Simulation summary

With DFT (PBEsol), we obtain for WTiRh6 [P-6m2] a density of states within about 0.2 eV of the Fermi energy of 0.672 states/eV per atom, a G_VRH of 152.1 GPa, a Young's modulus E in the Hill approximation of 388.7 GPa, a single-crystal elastic constant C11 of 508.6 GPa, a single-crystal elastic constant C12 of 181.6 GPa and a single-crystal elastic constant C13 of 171.3 GPa. Calculations on TaIrCuAl [F-43m] with DFT (PBEsol) (remark: without LO-TO splitting) yield a maximum zone-center phonon frequency (no LO-TO splitting) of 283 cm^-1. With DFT (PBEsol), we obtain for Al4N3As [R-3m] an average volume per atom of 10.8 Å³ per atom. Calculations on LaCO3F [P-62m] (+1.2% shear strain between [0001] and [11-20]) with DFT (PBEsol) yield a strain-induced change in total energy of 0.198 meV per atom and a shear stress of 0.434 GPa. Calculations on Na2PbHgCl6 [R3] (+0.75% uniaxial strain along [1-100]) with r2SCAN meta-GGA yield a total (electronic + ionic) dielectric constant of 12.5. With PET-OMAD-S (machine-learned potential), we obtain for TaMoN2 [P321] (remark: without LO-TO splitting) a maximum zone-center phonon frequency (no LO-TO splitting) of 691 cm^-1. With r²SCANh, we obtain for Ba3Ga2O6 [I4/mmm] a calculated direct gap E_g,dir of 2.762 eV. With DFT (PBEsol), we obtain for SrZnC2O6 [R-3] (-0.75% biaxial strain in the (10-10) plane) (remark: without LO-TO splitting) a maximum zone-center phonon frequency (no LO-TO splitting) of 1409 cm^-1. With PET-OMat-S (machine-learned potential), we obtain for MoNi2Cu [P4/mmm] a single-crystal elastic constant C44 of 125.7 GPa, a ν_VRH of 0.315, a polycrystalline longitudinal sound velocity of 5.590 km s⁻¹, a transverse wave speed c_T in a polycrystalline solid of 2.908 km s⁻¹ and a Debye temperature Θ_D from the average sound velocity of 420.5 K. With HSE06 hybrid DFT, we obtain for AgAu4Sn [F-43m] a density of states within about 0.2 eV of the Fermi energy of 0.469 states/eV per atom. With DFT (PBEsol), we obtain for LaPdIn2 [Cmcm] an average volume per atom of 23.0 Å³ per atom. In experiments on LaPdIn2 (Cmcm), the volume is 23.24 Å³/atom (diffraction). With r2SCAN meta-GGA, we obtain for BaSrCa2Sb2 [I4mm] an average volume per atom of 36.3 Å³ per atom. With HSE06 hybrid DFT, we obtain for LiZn2GaSe4 [I-42m] a calculated direct gap E_g,dir of 2.696 eV. Calculations on Ba3FeBi2O9 [P-3m1] (+4.5% shear strain between [11-20] and [1-100]) with HISS yield a density of states within about 0.4 eV of the Fermi energy of 0.058 states/eV per atom, an electron spin polarization in an energy window around E_F of -37.64 %, a highest spin magnetic moment among all atomic sites of 4.171 μB, a strain-induced change in total energy of 7.616 meV per atom and a shear stress of 3.729 GPa. Calculations on AgNi2Au2Sn [Imm2] with rMS-RPBEl yield an E_form of 0.05 eV atom⁻¹. Calculations on Y6Zn4InGa [C2/m] with r2SCAN meta-GGA (remark: without LO-TO splitting) yield a maximum zone-center phonon frequency (no LO-TO splitting) of 177 cm^-1. With r²SCAN+D3(BJ)-ATM, we obtain for In4Si3GeO14 [R-3m] an average volume per atom of 9.7 Å³ per atom. With r2SCAN meta-GGA, we obtain for YAgSe2 [P3m1] (on the lattice of YAgS2) a ⟨d_NN⟩ of 2.564 angstrom and a mean first-shell distance at the Se site of 2.690 angstrom. With LAK, we obtain for MgPt2In [I4/mmm] (+3% biaxial strain in the (001) plane, other dimensions held) a density of states within about 0.2 eV of the Fermi energy of 0.365 states/eV per atom and an average Fermi velocity of 7.728 10⁵ m/s. Calculations on Ba2SrO3 [P-3m1] with PET-MAD-S 1.6+D3(BJ) (machine-learned potential) yield an average volume per atom of 19.6 Å³ per atom. Calculations on Mg2ZnAsClI2 [Pm] with r2SCAN meta-GGA yield an average bond length from Zn to its 4 closest atoms of 2.691 angstrom and an average bond length from Mg to its 4 closest atoms of 2.646 angstrom. Calculations on MoN2 [P63/mmc] (at 20 GPa) with B3LYP yield a calculated band gap E_g of 2.22 eV. With DFT (PBEsol), we obtain for Sn4BN3 [Pm-3m] an E_form of 0.44 eV atom⁻¹. Calculations on ordered AlP0.25Sb0.75 [P-4m2] with r2SCAN meta-GGA yield a minimum optical phonon frequency ω_min at the Γ point (imaginary modes negative) of 63.73 cm^-1, a directionally averaged lattice thermal conductivity κ_L at 300 K of 30.86 W/(m·K), a lattice thermal conductivity κ_⊥ (normal to c) at 300 K of 33.96 W/(m·K), a c-axis component of the lattice thermal conductivity tensor at 300 K of 24.67 W/(m·K) and a mean phonon thermal conductivity κ_ph at 300 K, excluding phonon-isotope scattering of 31.62 W/(m·K).